Benchmark for NdNi4B (Imma)

### Volume
| source | value | notes |
|---|---|---|
| measured | 12.88 Å³/atom | diffraction |
| r2SCAN | 12.59 Å³/atom | calculated |